Al2NP in R3m / PET-OMat-S+D3(BJ) (machine-learned potential) / mean atomic volume 14.8 Å³/atom
MnFe2Co9 in P4/mmm / MEAM (force field) / mean atomic volume 11.3 Å³/atom
CoPt3Ni4Si8 in Cm / SevenNet-0 (machine-learned potential) / mean atomic volume 13.4 Å³/atom
Cu2InAlO5 in P63/mmc / r2SCAN+D4 / mean atomic volume 11.1 Å³/atom
MnFePtAl in F-43m / PBEsol / mean atomic volume 12.7 Å³/atom
SrLaFeTiO6 in F-43m / MACE-MPA-0 (machine-learned potential) / mean atomic volume 12.4 Å³/atom
KAgAlF5 in Pmmm / PBE+D3 / mean atomic volume 16.1 Å³/atom
CuPt-ordered Ga0.5Al0.5As / SevenNet-0 (machine-learned potential) / mean atomic volume 23.6 Å³/atom
CdNi2S2O10 in Fddd / PBE+U / mean atomic volume 11.3 Å³/atom
ordered Si0.125Ge0.875 in Cm / PET-OMAD-S (machine-learned potential) / mean atomic volume 22.4 Å³/atom
ilmenite-type CaSnO3, pressure: 3 GPa / PBE+D3(BJ) / mean atomic volume 13.5 Å³/atom; vs experiment: CaSnO3 (R-3) at ambient pressure: volume 13.29 Å³/atom (diffraction)
Sn4Cd2Se3Te3 in P2/m, pressure: 4 GPa / LDA / mean atomic volume 25.3 Å³/atom
TiSn3Se8 in P-3m1, under uniaxial strain of -2% in the [1-100] direction / PBE+D3(BJ) / mean atomic volume 24.3 Å³/atom
SbSI in Pnma / PBE+D3(BJ) / mean atomic volume 28.8 Å³/atom; vs experiment: volume 29.73 Å³/atom (diffraction)
Ge2SnN4 in Pm / PBEsol / mean atomic volume 13.5 Å³/atom
HfZrV2Si4 in Pm / PET-OMat-S (machine-learned potential) / mean atomic volume 15.3 Å³/atom
Na2HCl in R-3m / PBEsol / mean atomic volume 18.2 Å³/atom
CuGaO2 in Cmc21 / rev-vdW-DF2 / mean atomic volume 12.1 Å³/atom; vs experiment: CuGaO2 (R-3m): volume 11.32 Å³/atom (diffraction)
WZ InP / PBE / mean atomic volume 26.3 Å³/atom; vs experiment: InP (F-43m): volume 25.27 Å³/atom (diffraction)
SnZrO3 in P4mm / SevenNet-l3i5 (machine-learned potential) / mean atomic volume 15.1 Å³/atom
InB2N3 in R32 / rVV10 / mean atomic volume 14.2 Å³/atom
Ta2O5 in Cmmm, Cmmm starting structure / PBEsol / mean atomic volume 13.8 Å³/atom; vs experiment: Ta2O5 (Pmmm): volume 12.73 Å³/atom (diffraction)
hcp Mn / PBE / mean atomic volume 10.7 Å³/atom; vs experiment: Mn (I-43m): volume 12.20 Å³/atom (diffraction)
Ni2OSI2 in Pmm2 / LDA (remark: doubtful: it relaxed to a cell whose proportions differ from the given one's by over 8%) / mean atomic volume 18.7 Å³/atom
Ge-IV / LDA / mean atomic volume 20.8 Å³/atom; vs experiment: Ge (Fd-3m): volume 22.63 Å³/atom (diffraction)
In2GaAlP4 in R3m / r2SCAN / mean atomic volume 22.9 Å³/atom
Co3PdSi4 in R3 / GFN1-xTB (tight binding) / mean atomic volume 12.3 Å³/atom
CdHgS2 in Cm, -0.5% uniaxial strain along [100] / Stillinger-Weber (force field) / mean atomic volume 24.9 Å³/atom
cubic perovskite SrZrO3 / revPBE / mean atomic volume 14.8 Å³/atom; vs experiment: SrZrO3 (Pnma): volume 13.79 Å³/atom (diffraction)
TlTe in I4/mcm / PET-OMAD-S (machine-learned potential) / mean atomic volume 31.3 Å³/atom; vs experiment: volume 32.37 Å³/atom (diffraction)
ordered Mg0.5Zn0.5O in P3m1, P3m1 configuration, 50% heteroatomic pairs / rigid-ion Morse (force field) / mean atomic volume 11.8 Å³/atom
Si in Ia-3 / Tersoff (force field) / mean atomic volume 18.3 Å³/atom; vs experiment: volume 18.26 Å³/atom (diffraction)